{"compound": "VFe4(013) slab", "space_group": "Fmmm", "method": "DFT (r2SCAN)", "γ_surf [J/m^2]": 2.58}
{"compound": "GaSb", "method": "hybrid DFT (HSE06)", "calculated lowest direct bandgap [eV]": 0.86, "bandgap calculated with spin–orbit coupling (SOC) [eV]": 0.62, "measured": "band gap = 0.72 eV (zinc blende, 300 K, optical absorption), band gap = 0.7 eV (cubic, 300 K)"}
{"compound": "BaHf7AsO16", "space_group": "P1", "method": "r²SCAN0", "remark": "the magnetic order is undecided", "magnetic moment per atom [μ_B/atom]": 0.04}
{"compound": "half-Heusler TiPtSn", "space_group": "F-43m", "method": "optB86b-vdW", "magnetic moment per atom [μ_B/atom]": 0.00}
{"compound": "monoclinic Dy2O3", "space_group": "C2/m", "method": "DFT (r2SCAN)", "ΔE_f [eV per atom]": -3.88, "measured": "Dy2O3 (Ia-3): formation enthalpy = -1866 kJ/mol, or -3.868 eV/atom (298 K)"}
{"compound": "epsilon-Bi2O3", "space_group": "Pccn", "system": "interstitial Li", "method": "a hydrogen-like model (on r²SCAN's band mass)", "remark": "a hydrogen-like estimate", "depth of the donor charge transition level from the CBM [eV]": 0.01, "energy separation between the deepest defect level and the nearest band edge [eV]": 0.01}
{"compound": "ordered TiTa0.5Nb0.5", "space_group": "Fm-3m", "method": "DFT (r2SCAN)", "ΔE_f [eV per atom]": 0.10}
{"compound": "Dy3AsSe2", "space_group": "Immm", "method": "r²SCAN+rVV10", "rigidity modulus [GPa]": 51, "elastic modulus [GPa]": 129}